Relaxed structures from a DFT study of interstitial Al in ZrSiO4 (I41/amd)

They can include metastable forms and reference structures, such as a clean host or a free molecule. Learned potentials proposed many of the starting structures, and made any amorphous part.

A periodic cell (AlO64Si16Zr16, charge -1, atomic moments summing to 1.5 μB), relaxed in r2SCAN:
97
Lattice="6.6226 -6.6226 5.988 6.6226 6.6226 5.988 -6.6226 -6.6226 5.988" pbc="T T T"
O -1.26 -1.601 2.732
O 1.178 -1.605 2.753
Si -0.039 -1.621 3.809
Zr 3.307 1.663 3.754
O 3.261 -0.418 4.147
O 3.267 -2.865 4.151
O -0.057 -2.852 4.853
O -0.05 -0.403 4.864
Si 3.257 -1.638 5.199
Zr 0.031 -4.962 5.266
O 4.448 1.677 5.65
O -4.517 -4.968 5.665
O -2.072 -5.001 5.69
O 2.111 -4.909 5.678
O 4.543 -4.933 5.681
O 2.05 1.668 5.699
O 4.478 -1.636 6.249
O 2.045 -1.636 6.286
Si -3.307 -4.969 6.744
Si 3.324 -4.944 6.746
Zr 6.605 -1.64 6.74
Si 3.277 1.691 6.742
Zr -0.065 -1.635 6.756
Zr 6.566 5.056 6.872
O 6.691 -3.733 7.137
O 0.025 -6.172 7.195
O 6.615 -6.143 7.214
O 0.008 -3.724 7.198
O 6.635 0.462 7.193
O 6.554 2.928 7.188
O -3.351 -6.183 7.81
O 3.346 -6.199 7.776
O -3.319 -3.738 7.808
O 3.295 -3.724 7.811
O 3.289 0.458 7.786
O 3.307 2.891 7.837
Zr 3.278 -1.61 8.113
Zr -3.348 -8.259 8.208
Si 6.626 1.696 8.242
Zr 3.288 -8.274 8.282
Si -0.002 -4.952 8.265
Si 6.673 -4.896 8.257
O 5.384 -1.695 8.454
O -1.24 -8.274 8.683
O 1.203 -8.301 8.684
O -1.27 -1.649 8.71
O 1.208 -1.574 8.659
O 7.733 -1.631 8.713
O -1.267 -4.959 9.277
O 1.188 -4.981 9.349
O 7.888 -4.96 9.313
O 5.483 -4.83 9.332
O 5.417 1.639 9.33
O 7.865 1.76 9.291
Si -0.032 -8.306 9.749
Zr 3.377 -5.017 9.689
Si -0.025 -1.54 9.713
Zr 3.315 1.662 9.735
Si 6.41 -1.604 9.826
Zr 9.935 1.673 9.759
O 3.354 -0.389 10.107
O 3.308 -9.515 10.197
O 3.235 -7.096 10.194
O 9.884 -2.855 10.174
O 3.383 -2.779 10.235
O 9.911 -0.415 10.2
O 0.236 -2.808 10.743
O -0.015 -9.539 10.791
O -0.015 -7.127 10.832
Si 4.356 -1.481 10.812
O -0.036 -0.397 10.844
O 6.903 -0.341 10.838
O 6.814 -2.867 10.867
Zr 0.015 -11.565 11.247
Zr -0.086 -5.037 11.235
Zr 6.647 -4.91 11.243
Al 1.948 -3.013 11.216
Si 3.283 -8.297 11.268
Si 9.922 -1.646 11.254
O 4.574 -5.019 11.682
O 2.156 -4.709 11.753
O 2.071 -8.303 12.346
O 4.497 -8.271 12.339
O 11.175 -1.693 12.284
O 1.971 -1.812 12.438
O 4.527 -1.565 12.421
O 8.758 -1.649 12.382
Si 3.418 -4.973 12.79
Zr 6.682 -1.637 12.779
O 6.613 -6.184 13.19
O 6.607 -3.73 13.197
O 3.27 -6.203 13.812
O 3.441 -3.749 13.837
Si 6.617 -4.961 14.247
Zr 3.175 -8.291 14.277
O 5.398 -4.989 15.317
O 7.845 -4.966 15.306

A periodic cell (AlO64Si16Zr16, charge -1), relaxed in r2SCAN with forces of up to 0.21 eV/Å left:
97
Lattice="6.6226 -6.6226 5.988 6.6226 6.6226 5.988 -6.6226 -6.6226 5.988" pbc="T T T"
O -1.259 -1.614 2.741
O 1.175 -1.614 2.757
Zr 3.295 1.67 3.736
Si -0.037 -1.628 3.815
O 3.268 -2.858 4.153
O 3.263 -0.41 4.152
O -0.054 -2.854 4.863
O -0.046 -0.404 4.864
Si 3.263 -1.634 5.2
Zr 0.036 -4.968 5.264
O -4.513 -4.968 5.664
O -2.067 -5.011 5.685
O 2.116 -4.915 5.679
O 4.549 -4.942 5.679
O 2.077 1.669 5.685
O 4.489 1.669 5.657
O 4.495 -1.627 6.239
O 2.049 -1.64 6.285
Si -3.302 -4.972 6.739
Si 3.331 -4.955 6.741
Si 3.289 1.681 6.741
Zr 6.605 -1.655 6.756
Zr -0.061 -1.634 6.761
Zr 6.547 5.07 6.894
O 6.683 -3.736 7.14
O 0.038 -6.165 7.217
O 6.604 -6.139 7.213
O 0.018 -3.72 7.201
O 6.64 0.472 7.168
O 6.559 2.915 7.159
O -3.337 -6.175 7.819
O 3.354 -6.199 7.793
O 3.302 -3.751 7.822
O -3.316 -3.743 7.802
O 3.301 0.455 7.786
O 3.317 2.876 7.829
Zr 3.275 -1.613 8.112
Zr -3.347 -8.253 8.214
Si 6.626 1.699 8.239
Zr 3.288 -8.293 8.271
Si 0.014 -4.936 8.271
Si 6.658 -4.899 8.254
O 5.387 -1.709 8.459
O -1.236 -8.268 8.692
O 1.203 -8.298 8.686
O -1.271 -1.666 8.717
O 1.197 -1.595 8.668
O 7.721 -1.633 8.709
O 7.859 -4.958 9.32
O -1.234 -4.939 9.312
O 5.45 -4.854 9.322
O 5.418 1.641 9.321
O 7.86 1.76 9.285
O 1.219 -4.937 9.361
Si -0.023 -8.303 9.747
Zr 3.395 -5.033 9.666
Si -0.029 -1.567 9.723
Zr 3.316 1.657 9.733
Si 6.411 -1.614 9.825
Zr 9.934 1.676 9.756
O 3.333 -0.415 10.104
O 3.301 -9.494 10.195
O 3.253 -7.056 10.204
O 9.89 -2.855 10.176
O 3.359 -2.826 10.23
O 9.908 -0.412 10.195
O -0.012 -9.515 10.809
O 0.013 -7.089 10.816
O 0.234 -2.849 10.76
Si 4.346 -1.496 10.816
O 6.892 -0.349 10.843
O 6.807 -2.877 10.864
O -0.035 -0.423 10.851
Zr 0.018 -11.571 11.241
Zr -0.108 -5.063 11.236
Si 9.916 -1.644 11.249
Si 3.286 -8.283 11.268
Zr 6.652 -4.916 11.251
Al 1.95 -2.958 11.254
O 4.542 -5.005 11.652
O 2.116 -4.682 11.733
O 2.07 -8.284 12.339
O 4.501 -8.262 12.337
O 11.171 -1.691 12.282
O 4.525 -1.577 12.423
O 8.755 -1.65 12.378
O 1.955 -1.76 12.451
Si 3.395 -4.961 12.776
Zr 6.683 -1.633 12.778
O 6.608 -6.18 13.187
O 6.602 -3.735 13.188
O 3.263 -6.194 13.793
O 3.423 -3.744 13.822
Si 6.615 -4.958 14.248
Zr 3.181 -8.283 14.279
O 5.398 -4.984 15.318
O 7.839 -4.962 15.305

A periodic cell (AlO64Si16Zr16, charge -2, atomic moments summing to 0.7 μB), relaxed in r2SCAN with forces of up to 0.14 eV/Å left:
97
Lattice="6.6226 -6.6226 5.988 6.6226 6.6226 5.988 -6.6226 -6.6226 5.988" pbc="T T T"
O 1.205 -1.497 2.635
O -1.233 -1.707 2.671
Si -0.005 -1.558 3.698
Zr 3.303 1.715 3.692
O 3.184 -2.909 3.999
O 3.422 -0.404 4.058
O 0.264 -2.805 4.737
O -0.076 -0.39 4.798
Zr 0.142 -5.053 5.292
Al 2.061 -2.996 5.316
O 4.452 -4.985 5.644
O 2.077 1.806 5.641
O -4.545 -4.99 5.676
O -2.071 -4.958 5.656
Si 3.512 -0.58 5.667
O 4.624 1.98 5.661
O 2.051 -5.923 5.786
O 2.175 -1.476 6.229
O 4.56 -1.636 6.374
Si 3.143 -5.08 6.662
Si -3.295 -4.998 6.711
Si 3.374 1.453 6.671
Zr 6.63 4.971 6.725
Zr 6.62 -1.654 6.754
Zr -0.041 -1.611 6.779
O 6.567 -6.18 7.145
O -0.015 -3.82 7.141
O -0.121 -6.256 7.225
O 6.613 -3.747 7.155
O 6.567 0.453 7.17
O 6.726 2.9 7.211
O -3.286 -6.208 7.778
O -3.336 -3.77 7.788
O 3.197 -3.816 7.784
O 3.353 2.75 7.804
O 3.398 -6.225 7.868
O 3.278 0.404 8.034
Zr 3.298 -8.385 8.203
Si -0.037 -4.998 8.238
Si 6.6 -4.967 8.224
Zr -3.292 -8.325 8.268
Zr 3.333 -1.731 8.342
Si 6.643 1.663 8.257
O -1.211 -8.328 8.666
O 1.221 -8.265 8.683
O -1.208 -1.69 8.681
O 1.245 -1.662 8.678
O 5.41 -1.713 8.687
O 7.841 -1.642 8.66
O 1.193 -5.018 9.299
O 7.838 -4.99 9.269
O -1.238 -4.92 9.313
O 5.399 -4.928 9.299
O 7.884 1.556 9.304
O 5.46 1.695 9.354
Si -0.013 -8.276 9.745
Zr 3.313 -5.051 9.692
Si 0.02 -1.65 9.736
Si 6.633 -1.682 9.743
Zr 3.342 1.627 9.749
Zr 9.958 1.589 9.705
O 3.273 -9.523 10.128
O 9.905 -2.869 10.101
O 10.036 -0.517 10.078
O 3.311 -7.103 10.16
O 3.312 -2.935 10.174
O 3.346 -0.501 10.234
O -0.004 -9.488 10.822
O -0.069 -7.047 10.809
O 0.065 -2.857 10.812
O 6.638 -2.9 10.796
O 6.564 -0.489 10.822
O 0.005 -0.425 10.797
Zr -0.033 -11.576 11.232
Si 3.283 -8.322 11.217
Zr -0.007 -4.933 11.225
Zr 6.654 -4.943 11.247
Si 9.932 -1.681 11.216
Si 3.326 -1.729 11.273
O 2.092 -5.029 11.637
O 4.545 -5.012 11.629
O 4.489 -8.374 12.281
O 2.059 -8.292 12.28
O 4.546 -1.756 12.327
O 8.735 -1.84 12.309
O 2.091 -1.703 12.315
O 11.163 -1.664 12.279
Si 3.325 -5.012 12.688
Zr 6.632 -1.668 12.735
O 6.697 -6.12 13.159
O 6.609 -3.712 13.175
O 3.322 -3.799 13.745
O 3.337 -6.239 13.752
Zr 3.326 -8.303 14.203
Si 6.654 -4.93 14.239
O 5.416 -4.96 15.293
O 7.834 -4.92 15.344

A periodic cell (AlO64Si16Zr16, charge -3), relaxed in r2SCAN with forces of up to 0.23 eV/Å left:
97
Lattice="6.6226 -6.6226 5.988 6.6226 6.6226 5.988 -6.6226 -6.6226 5.988" pbc="T T T"
O 1.208 -1.654 2.639
O -1.227 -1.635 2.651
Si -0.01 -1.632 3.708
Zr 3.334 1.772 3.834
O 3.289 -2.851 4.179
O 3.273 -0.403 4.154
O -0.009 -2.849 4.784
O 0.001 -0.401 4.761
Zr -0.025 -4.891 5.248
Si 3.338 -1.617 5.235
O 4.504 -4.977 5.628
O 2.077 1.534 5.646
O -2.115 -4.997 5.65
O -4.553 -4.916 5.692
O 2.039 -4.922 5.693
O 4.678 1.282 5.781
O 2.088 -1.625 6.297
O 4.548 -1.641 6.296
Si 3.297 -4.954 6.71
Zr -0.008 -1.558 6.716
Si 3.367 1.71 6.653
Zr 6.733 4.945 6.663
Si -3.321 -4.954 6.755
Zr 6.712 -1.655 6.876
O -0.016 -6.151 7.158
O 6.624 -6.199 7.158
O 6.591 -3.77 7.153
O -0.102 -3.716 7.179
O 6.753 0.443 7.215
O 6.598 2.871 7.18
O -3.305 -6.176 7.802
O 3.318 -6.174 7.775
O -3.257 -3.738 7.836
O 3.31 -3.733 7.777
O 3.236 0.482 7.797
O 3.291 2.871 7.813
Zr 3.346 -8.261 8.153
Si 6.627 -4.969 8.225
Si -0.017 -4.945 8.244
Zr 3.15 -1.612 8.204
Zr -3.32 -8.241 8.262
Si 6.625 1.659 8.256
O 1.082 -1.795 8.645
O 5.331 -1.616 8.563
O 7.928 -1.647 8.601
O 1.252 -8.271 8.726
O -1.182 -8.24 8.801
O 1.238 -4.989 9.262
O 5.407 -4.937 9.297
O 7.843 -4.947 9.293
O 5.383 1.605 9.306
O 7.813 1.759 9.345
O -1.187 -5.033 9.356
Zr 3.302 -4.928 9.709
Si -0.275 -1.73 9.698
Zr 3.258 1.648 9.695
Zr 9.915 1.625 9.692
Si 0.053 -8.291 9.841
O -1.904 -2.502 9.829
O 3.323 -9.493 10.105
O 3.344 -7.036 10.134
O 3.176 -2.9 10.134
O 3.06 -0.386 10.118
O 9.618 -0.344 10.061
Si 5.603 -1.587 10.156
Al 8.233 -1.502 10.383
O 0.029 -9.547 10.837
O 0.203 -2.9 10.848
O 6.683 -2.756 10.773
O -0.109 -0.486 10.799
O 6.717 -0.42 10.755
O 0.131 -7.077 10.886
Zr -0.018 -11.627 11.223
Si 3.327 -8.279 11.183
Zr 6.667 -4.929 11.197
Si 10.278 -2.601 11.157
Si 3.534 -1.622 11.176
Zr 0.042 -4.992 11.255
O 2.128 -4.969 11.627
O 4.569 -4.864 11.644
O 4.572 -8.311 12.209
O 2.131 -8.313 12.26
O 11.16 -1.779 12.32
O 8.611 -1.676 12.262
O 2.216 -1.615 12.274
O 4.547 -1.677 12.551
Si 3.335 -4.917 12.703
Zr 6.643 -1.635 12.941
O 6.743 -6.074 13.031
O 6.628 -3.702 13.179
O 3.323 -6.152 13.729
O 3.281 -3.73 13.804
Zr 3.418 -8.243 14.247
Si 6.617 -4.962 14.202
O 5.515 -7.683 14.372
O 5.385 -4.962 15.254
O 7.8 -4.965 15.306

A periodic cell (AlO64Si16Zr16, charge -2, atomic moments summing to 0.6 μB), relaxed in r2SCAN with forces of up to 0.23 eV/Å left:
97
Lattice="6.6226 -6.6226 5.988 6.6226 6.6226 5.988 -6.6226 -6.6226 5.988" pbc="T T T"
O -1.227 -1.641 2.647
O 1.217 -1.644 2.648
Si -0.011 -1.63 3.706
Zr 3.336 1.719 3.806
O 3.295 -2.869 4.181
O 3.292 -0.41 4.183
O -0.003 -2.849 4.782
O 0.007 -0.397 4.763
Si 3.343 -1.644 5.245
Zr -0.03 -4.887 5.252
O 4.505 -4.99 5.625
O 2.104 1.6 5.644
O -2.118 -5.005 5.661
O 2.046 -4.952 5.68
O -4.55 -4.919 5.696
O 4.602 1.521 5.745
O 2.095 -1.651 6.304
O 4.553 -1.648 6.302
Si 3.297 -4.982 6.706
Zr 0.003 -1.557 6.712
Si 3.316 1.628 6.729
Zr 6.749 4.948 6.664
Si -3.324 -4.953 6.764
Zr 6.702 -1.656 6.868
O 6.631 -6.195 7.165
O -0.014 -6.148 7.152
O 6.598 -3.766 7.157
O -0.101 -3.714 7.182
O 6.672 0.45 7.2
O 6.635 2.877 7.186
O -3.319 -6.163 7.832
O 3.326 -6.197 7.773
O 3.307 -3.76 7.775
O -3.259 -3.733 7.839
O 3.255 0.42 7.814
O 3.262 2.853 7.789
Zr 3.344 -8.279 8.146
Si 6.63 -4.964 8.231
Si -0.016 -4.947 8.244
Zr 3.15 -1.671 8.223
Zr -3.314 -8.254 8.265
Si 6.616 1.661 8.257
O 1.085 -1.791 8.642
O 5.336 -1.646 8.565
O 7.957 -1.628 8.597
O 1.251 -8.266 8.727
O -1.184 -8.24 8.803
O 1.237 -4.99 9.266
O 5.41 -4.932 9.306
O 7.848 -4.934 9.304
O 5.374 1.636 9.309
O 7.817 1.709 9.341
O -1.189 -5.048 9.354
Zr 3.3 -4.95 9.709
Si -0.262 -1.716 9.691
Zr 3.257 1.638 9.726
Zr 9.921 1.621 9.703
Si 0.05 -8.281 9.845
O -1.87 -2.509 9.807
O 3.32 -9.504 10.097
O 3.345 -7.046 10.122
O 3.158 -2.918 10.139
O 3.066 -0.395 10.135
O 9.687 -0.43 10.101
Si 5.587 -1.611 10.158
Al 8.182 -1.453 10.37
O 6.68 -0.412 10.739
O 0.035 -9.538 10.844
O 0.219 -2.889 10.844
O 6.698 -2.753 10.768
O -0.107 -0.48 10.8
O 0.102 -7.062 10.89
Si 10.282 -2.424 11.064
Zr -0.016 -11.623 11.226
Si 3.326 -8.286 11.167
Zr 6.657 -4.925 11.203
Si 3.529 -1.637 11.182
Zr 0.048 -4.965 11.253
O 2.123 -4.986 11.633
O 4.566 -4.877 11.654
O 4.571 -8.31 12.2
O 8.601 -1.637 12.238
O 2.134 -8.305 12.252
O 11.169 -1.805 12.312
O 2.22 -1.623 12.286
O 4.546 -1.658 12.555
Si 3.328 -4.917 12.709
Zr 6.641 -1.633 12.943
O 6.782 -6.069 13.027
O 6.62 -3.701 13.177
O 3.306 -6.145 13.749
O 3.282 -3.732 13.812
Zr 3.427 -8.23 14.176
Si 6.621 -4.961 14.203
O 5.52 -7.662 14.361
O 5.386 -4.964 15.253
O 7.807 -4.964 15.308

A periodic cell (AlO64Si16Zr16, atomic moments summing to 0.8 μB), relaxed in r2SCAN with forces of up to 0.19 eV/Å left:
97
Lattice="6.6226 -6.6226 5.988 6.6226 6.6226 5.988 -6.6226 -6.6226 5.988" pbc="T T T"
O -1.205 -1.655 2.636
O 1.225 -1.646 2.685
Si -0.007 -1.631 3.727
Zr 3.321 1.714 3.715
O 3.312 -2.834 4.228
O 3.319 -0.399 4.188
O -0.005 -2.824 4.811
O 0.019 -0.42 4.786
Zr 0.113 -4.867 5.216
Si 3.317 -1.611 5.278
O 2.156 -4.97 5.642
O -4.525 -4.926 5.61
O 2.084 1.703 5.607
O 4.536 1.706 5.615
O -2.102 -5.213 5.706
O 4.58 -4.958 5.657
O 2.09 -1.619 6.325
O 4.543 -1.617 6.328
Si -3.382 -4.947 6.742
Si 3.361 -4.944 6.715
Zr 0.012 -1.652 6.73
Zr 6.628 -1.661 6.701
Si 3.305 1.691 6.66
Zr 6.654 4.955 6.72
O 0.008 -6.202 7.097
O 6.652 -6.193 7.138
O 6.665 -3.748 7.132
O 6.664 2.857 7.139
O 0.008 -3.744 7.15
O 6.55 0.412 7.169
O -3.285 -3.703 7.749
O 3.291 0.476 7.718
O 3.291 2.914 7.738
O -3.36 -6.181 7.796
O 3.355 -6.179 7.772
O 3.327 -3.737 7.778
Zr 3.346 -8.257 8.192
Si 0.001 -4.996 8.188
Si 6.642 -4.967 8.2
Si 6.609 1.646 8.221
Zr -3.333 -8.251 8.349
Zr 3.309 -1.624 8.25
O -1.208 -8.276 8.641
O 5.422 -1.767 8.63
O 1.231 -1.636 8.637
O 1.252 -8.331 8.671
O -1.203 -1.659 8.652
O 7.872 -1.611 8.652
O 1.228 -5.015 9.246
O -1.22 -4.994 9.256
O 5.415 -4.959 9.257
O 7.86 -4.959 9.266
O 7.837 1.634 9.289
O 5.383 1.705 9.292
Zr 3.236 1.727 9.578
Si 0.003 -8.303 9.719
Zr 3.315 -5.032 9.674
Si 0.028 -1.669 9.719
Si 6.645 -1.743 9.676
Zr 9.954 1.668 9.71
O 3.258 -2.874 10.024
O 3.434 -0.306 9.999
O 3.326 -7.103 10.071
O 9.951 -2.847 10.106
O 9.973 -0.419 10.111
O 3.376 -9.514 10.159
O 6.372 -0.47 10.725
O -0.007 -9.522 10.782
O -0.028 -7.086 10.782
O 0.065 -2.902 10.775
O 6.693 -2.896 10.794
O 0.03 -0.457 10.797
Zr 0.005 -11.611 11.203
Si 3.326 -8.266 11.2
Zr 0.024 -5.007 11.19
Zr 6.595 -5.001 11.201
Si 9.977 -1.637 11.18
Al 4.645 -0.3 11.189
O 2.029 -5.231 11.605
O 4.565 -5.162 11.589
Si 3.189 -2.7 11.634
O 4.509 -1.705 12.218
O 2.096 -8.263 12.256
O 4.541 -8.238 12.275
O 11.187 -1.656 12.26
O 8.758 -1.601 12.25
O 2.099 -1.696 12.35
Si 3.298 -4.762 12.624
Zr 6.722 -1.748 12.778
O 6.647 -6.224 13.131
O 6.541 -3.81 13.132
O 3.312 -6.079 13.737
O 3.377 -3.735 13.993
Zr 3.344 -8.149 14.161
Si 6.585 -5.019 14.197
O 7.824 -4.959 15.241
O 5.416 -5.038 15.309

A periodic cell (AlO168Si42Zr42, charge +3), relaxed in r2SCAN with forces of up to 0.10 eV/Å left:
253
Lattice="-13.2452 0 5.988 -6.6226 -13.2452 0 3.3113 3.3113 14.9701" pbc="T T T"
O -4.529 -8.309 0.337
Si -3.306 -4.958 0.745
O -6.773 -10.354 1.128
O -6.74 -12.835 1.181
O -9.908 -12.818 1.82
O -3.304 -6.177 1.82
O -3.312 -3.739 1.82
Si -6.763 -11.509 2.223
Si -6.626 -4.958 2.257
Zr -3.367 -1.662 2.266
O -1.194 -1.697 2.636
O -7.842 -8.284 2.679
O -5.403 -8.31 2.658
O -5.427 -1.65 2.684
O -12.023 -11.609 3.315
O -7.843 -4.958 3.334
O -5.402 -4.97 3.325
O -7.828 -11.543 3.391
Zr -9.959 -11.584 3.746
Si -6.616 -8.296 3.743
Zr -3.309 -4.962 3.747
Si -6.651 -1.666 3.749
Zr -9.935 -4.966 3.759
O -9.942 -9.509 4.166
O -9.938 -7.062 4.17
O -3.317 -7.058 4.161
O -3.311 -2.868 4.157
O -10.042 -2.844 4.245
O -3.288 -0.436 4.162
O -13.241 -9.527 4.811
O -6.572 -9.547 4.787
O -13.249 -7.094 4.808
O -6.62 -7.083 4.821
O -6.621 -2.879 4.828
O -6.646 -0.444 4.823
O -0.017 -0.389 4.799
Zr -13.225 -11.6 5.232
Si -9.934 -8.287 5.238
Zr -13.244 -5.039 5.211
Zr -6.618 -4.981 5.242
Si -3.281 -1.656 5.237
Zr -6.68 -11.587 5.332
Si -9.951 -1.592 5.266
O -15.353 -11.545 5.589
O -11.162 -11.611 5.665
O -8.735 -11.596 5.686
O -11.164 -5.001 5.672
O -8.717 -4.968 5.672
O -4.525 -4.97 5.663
O -2.086 -4.957 5.653
O -17.879 -11.808 6.064
O -15.337 -8.29 6.303
O -11.153 -8.293 6.311
O -8.707 -8.305 6.302
O -4.541 -8.269 6.317
O -8.738 -1.698 6.348
O -4.506 -1.651 6.301
O -2.054 -1.67 6.295
O -11.195 -1.359 6.369
Zr -13.454 -1.817 6.649
Zr -13.245 -8.305 6.738
Zr -6.62 -8.27 6.747
Si -9.939 -5.012 6.733
Si -3.302 -4.97 6.734
Zr -6.564 -1.674 6.72
Si -9.954 -11.608 6.755
Si -16.418 -11.51 6.758
O -13.253 -6.21 7.149
O -13.26 -10.398 7.161
O -6.637 -10.381 7.171
O -6.626 -6.187 7.162
O -13.198 -3.77 7.171
O -6.615 -3.749 7.165
O -6.652 0.417 7.163
O -0.005 0.437 7.172
Al -11.59 0.147 7.484
O -9.952 -10.388 7.814
O -9.921 -6.212 7.817
O -3.306 -6.19 7.807
O -9.977 -3.77 7.799
O -3.303 -3.75 7.805
O -9.818 0.411 7.802
O -3.314 0.415 7.813
O -16.408 -10.355 7.853
Si -13.231 -11.611 8.24
Zr -9.932 -8.312 8.231
Zr -3.312 -8.279 8.233
Zr -16.549 -8.241 8.234
Si -13.235 -5.011 8.237
Si -6.618 -4.97 8.239
Zr -3.266 -1.67 8.24
Zr -9.722 -1.816 8.323
Si -0.009 1.651 8.257
O -1.191 -1.665 8.65
O -11.982 -1.359 8.601
O -14.466 -8.278 8.658
O -12.027 -8.293 8.654
O -7.841 -8.286 8.655
O -5.402 -8.277 8.663
O -7.754 -1.688 8.681
O -5.35 -1.657 8.651
O -18.547 -11.807 8.906
O -14.449 -11.618 9.326
O -12.018 -11.606 9.308
O -14.457 -4.966 9.298
O -12.01 -5.002 9.297
O -7.849 -4.953 9.301
O -5.4 -4.98 9.31
O -1.229 1.647 9.317
O 1.211 1.656 9.315
Si -13.244 -8.285 9.73
Si -6.624 -8.284 9.731
Zr -3.304 -4.973 9.726
Si 0.022 -1.659 9.729
Si -13.225 -1.593 9.705
Zr -3.311 1.636 9.741
Zr -16.472 -11.553 9.787
Zr -9.927 -5.037 9.755
Si -6.525 -1.663 9.76
O -9.87 -0.456 10.139
O -16.582 -9.497 10.165
O -9.936 -9.52 10.153
O -9.934 -7.09 10.156
O -3.272 -7.063 10.168
O -9.904 -2.892 10.167
O -3.296 -2.885 10.158
O -3.293 -0.45 10.162
O -13.134 -2.844 10.726
O -13.253 -9.507 10.8
O -6.626 -9.501 10.806
O -13.243 -7.059 10.796
O -6.633 -7.064 10.805
O -6.575 -2.884 10.816
O -6.584 -0.438 10.813
O 0.013 -0.444 10.804
Si -16.568 -8.268 11.234
Si -9.944 -8.309 11.228
Si -3.282 -8.285 11.232
Zr -13.237 -4.966 11.213
Zr -6.61 -4.973 11.235
Si -9.905 -1.653 11.244
Si -3.297 -1.668 11.235
Zr -0.014 1.646 11.227
Zr -6.602 1.653 11.251
O -17.79 -11.603 11.589
O -11.143 -4.979 11.642
O -8.71 -4.989 11.65
O -2.08 -4.962 11.645
O 2.074 1.645 11.65
O -15.354 -11.58 11.659
O -4.522 -4.974 11.655
O -4.534 1.645 11.653
O -2.1 1.647 11.659
O -15.344 -8.28 12.294
O -11.163 -8.292 12.294
O -8.725 -8.293 12.3
O -4.522 -8.274 12.293
O -8.691 -1.664 12.309
O -4.517 -1.664 12.31
O -2.08 -1.67 12.308
O -11.14 -1.64 12.287
Si -16.594 -11.592 12.719
Zr -13.253 -8.278 12.713
Zr -6.655 -8.283 12.706
Si -9.929 -4.974 12.725
Si -3.298 -4.957 12.717
Zr -13.216 -1.666 12.72
Zr -6.605 -1.662 12.747
Zr 0.002 -1.669 12.721
Si -3.319 1.649 12.729
O -6.658 -10.373 13.147
O -13.244 -6.182 13.132
O -13.235 -3.745 13.117
O -0.042 0.425 13.146
O -13.254 -10.373 13.15
O -6.615 -6.198 13.154
O -6.624 -3.754 13.151
O -6.633 0.436 13.152
O -16.603 -10.372 13.786
O -9.955 -10.377 13.798
O -9.934 -6.193 13.795
O -3.286 -6.189 13.784
O -3.302 -3.75 13.805
O -9.929 -3.748 13.788
O -9.965 0.433 13.785
O -3.324 0.432 13.803
Zr -9.946 -8.285 14.213
Zr -3.401 -8.242 14.166
Si -13.24 -4.963 14.204
Si -6.623 -4.972 14.223
Zr -9.916 -1.661 14.227
Zr -3.306 -1.649 14.227
Si -0.095 1.648 14.2
Si -6.645 1.655 14.225
O -14.468 -8.282 14.629
O -12.027 -8.278 14.632
O -7.855 -8.288 14.644
O -5.424 -8.303 14.628
O -12.011 -1.662 14.635
O -1.214 -1.664 14.648
O -7.833 -1.647 14.663
O -5.396 -1.649 14.662
O -14.457 -4.959 15.281
O -12.025 -4.961 15.281
O -7.84 -4.973 15.298
O -5.401 -4.962 15.294
O 1.134 1.626 15.277
O -7.862 1.652 15.299
O -5.433 1.651 15.306
O -1.271 1.658 15.307
Si -13.248 -8.282 15.689
Si -6.643 -8.287 15.714
Zr -9.934 -4.974 15.71
Zr -3.321 -4.927 15.717
Si -6.616 -1.649 15.737
Zr -3.356 1.65 15.718
Zr -9.951 1.651 15.714
O -9.937 -9.511 16.138
O -9.922 -7.066 16.133
O -9.929 -2.884 16.14
O -9.928 -0.437 16.146
O -16.531 -9.505 16.154
O -3.31 -2.868 16.156
O -3.312 -0.432 16.153
O -13.249 -9.496 16.775
O -13.242 -7.069 16.776
O -6.612 -7.073 16.792
O -13.232 -2.88 16.789
O -6.615 -2.87 16.808
O -6.623 -0.433 16.824
Si -9.918 -8.287 17.194
Zr -13.246 -4.956 17.196
Zr -6.625 -4.962 17.212
Si -9.93 -1.664 17.209
Zr -6.649 1.646 17.221
O -11.164 -5.003 17.64
O -8.716 -4.985 17.636
O -4.566 1.639 17.66
O -8.724 1.671 17.654
O -15.329 -8.294 18.35
O -11.139 -8.286 18.263
O -11.147 -1.678 18.288
O -8.717 -1.67 18.294
Zr -13.193 -8.275 18.616
Si -9.938 -5.001 18.701
Si -9.956 1.657 18.7
O -13.242 -3.772 19.132
O -13.298 -6.238 19.164
O -6.604 2.923 19.152
O -9.957 0.418 19.776
O -9.994 2.854 19.804
Si -13.253 -4.987 20.207
O -12.011 -1.642 20.639
